Formula  Space group  Case  Functional  Remark  Result  experiment
PbSnS2  P63mc  on the lattice of CdSnS2  rVV10  without LO-TO splitting  maximum zone-center phonon frequency (no LO-TO splitting) 308 cm-1  -
BaSrZr2O6  Imm2  -  r2SCAN meta-GGA  -  conduction-band effective mass 0.67 m_e  -
YMn2SiP  #107  -  HSE06 hybrid DFT  -  calculated band gap 0.0 eV  -
Si2Ge3C  #44  -  r2SCAN meta-GGA  -  V/N 18 Å³ per atom  -
Pb2HfTiO6  #44  -  SevenNet-l3i5+D3(BJ) (machine-learned potential)  -  Hill-averaged shear modulus G_H 45.02 GPa; Young's modulus (Voigt–Reuss–Hill average) 119.0 GPa; Voigt-Reuss-Hill Poisson ratio ν_VRH 0.322; isotropic aggregate V_P 4.468 km/s; S-wave velocity of the polycrystalline material 2.289 km/s; elastic Debye temperature θ_D 314.9 K  -
AuCu I  -  +2% strain along the [100] axis, no transverse cell relaxation  EAM (force field)  -  strain-induced change in total energy 4.689 meV/atom; uniaxial stress σ (positive in tension) 5.114 GPa  -
CaTiF6 (calcium hexafluorotitanate)  #225  under uniaxial strain of +1% in the [110] direction  N12  -  mean electronic dielectric constant ε_∞ 2.080; n_∞ (orientational average) 1.442  -
Sn3Ge3Se2S2Te2  #8  -  r2SCAN meta-GGA  -  formation enthalpy -0.2 eV/atom  -
V2InC  P63/mmc  -  HSE06 hybrid DFT  -  V/N 13 Å³ per atom  -
InAl3P2SbAs  #38  -  HSE06 hybrid DFT  -  ρ 3.871 g/cc; nearest-neighbor distance averaged over all atoms 2.468 Å; a 4.081 Å; lattice parameter b 8.240 Å; c 11.59 Å; mean separation ⟨d⟩ between arsenic and its 4 closest neighbors 2.519 Å  -
C49 hafnium disilicide  -  8 GPa  r2SCAN meta-GGA  -  a 3.603 Å; lattice parameter b 14.19 Å; c 3.596 Å; ρ 8.475 g/cc; nearest-neighbor distance averaged over all atoms 2.520 Å; minimum first-shell coordination distance d_min of Hf 2.643 Å  HfSi2 (Cmcm): a = 3.677, b = 14.55, c = 3.649 Å (X-ray diffraction, on the paper's own axes); HfSi2 (Cmcm) at ambient pressure: density = 8.02 g/cm³
Au5Ag  #65  under uniaxial strain of +0.5% in the [010] direction  r2SCAN meta-GGA  -  longest Ag bond length in the first coordination shell 2.926 Å; mean strain normal to the load axis -0.213 %  -
Ga7AlN5As3  #156  (0001) biaxial strain, ε = -3%  r2SCAN meta-GGA  -  density of electronic states g(E) within roughly 0.4 eV on either side of the Fermi level 0.077 states/eV per atom; strain-induced change in total energy 23.59 meV/atom; mean biaxial stress (tension positive) -8.742 GPa  -
BaCu4As2  Cmmm  at 10 GPa  HSE06 hybrid DFT  -  calculated band gap 0.0 eV  -
TaSb2  P4/nmm  -  HISS  -  calculated band gap 0.0 eV  TaSb2 (C2/m): band gap = 0 eV (a metal, no gap)
CdSnS2  P4/mmm  -  DFT (PBEsol)  -  density of electronic states g(E) within roughly 0.2 eV on either side of the Fermi level 0.180 states/eV per atom; ⟨v_F⟩ 7.419 10⁵ m/s  -
Sn3S4Se2  #12  under uniaxial strain of -3% in the [010] direction  rVV10  -  calculated E_g (direct) 0.892 eV  -
Ti6O  #162  +3.6% strain along the [0001] axis, no transverse cell relaxation  r²SCAN-L  -  calculated band gap 0.0 eV  -
CaAlLaAg  #99  -  HSE06 hybrid DFT  without LO-TO splitting  maximum zone-center phonon frequency (no LO-TO splitting) 209 cm-1  -
chalcopyrite CuBSe2  -  -  HSE12  -  calculated E_g (direct) 2.724 eV  -
L12 tantalum trialuminide  -  -  SCAN+rVV10  -  density of electronic states g(E) within roughly 0.2 eV on either side of the Fermi level 0.494 states/eV per atom; ⟨v_F⟩ 5.972 10⁵ m/s  -
CdIn2GeSb2As2  #42  -  HSE06 hybrid DFT  -  ΔH_mix relative to CdIn2GeAs4 (I-42m) and CdIn2GeSb4 (I-42m) 25.83 meV/atom  -
TaZrCrRu  #99  at the lattice parameters of TaNbCrRu  DFT (PBEsol)  without LO-TO splitting  maximum zone-center phonon frequency (no LO-TO splitting) 286 cm-1  -
K3RbMgAs2  #160  -  DFT (PBEsol)  -  formation enthalpy -0.4 eV/atom  -
Cs2ZrCl6  P-3m1  -  DD-RSH-CAM  -  calculated band gap 7.0 eV  Cs2ZrCl6 (Fm-3m): optical gap = 4.77 eV (nanostructure, UV-visible absorption onset)
MgCdSc8Zr2  #139  -  DFT (PBEsol)  without LO-TO splitting  maximum zone-center phonon frequency (no LO-TO splitting) 259 cm-1  -
Rb4OBrI  #107  at the lattice parameters of K4OBrI  DFT (PBEsol)  doubtful  mean electronic dielectric constant ε_∞ 3.145; n_∞ (orientational average) 1.773  -
Cs2GeP2  #72  -  PET-MAD-S 1.6 (machine-learned potential)  -  V/N 34 Å³ per atom  -
B6N5Sb  Pmm2  -  DFT (PBEsol)  -  lowest ω_opt(Γ) (< 0 if imaginary) -537.9 cm-1  -
monoclinic gallium(III) sulfide  #9  (001) biaxial strain, ε = +2.4%  DD-RSH-CAM  -  calculated band gap 3.5 eV  unstrained Ga2S3 (Cc): band gap = 3.2 eV
LaAlSb2S6  R3m  -  PET-OMAD-S+D3(BJ) (machine-learned potential)  without LO-TO splitting  maximum zone-center phonon frequency (no LO-TO splitting) 364 cm-1  -
calcite LuBO3  R-3c  -  TM  -  V/N 11 Å³ per atom  volume = 11.31 Å³/atom (diffraction)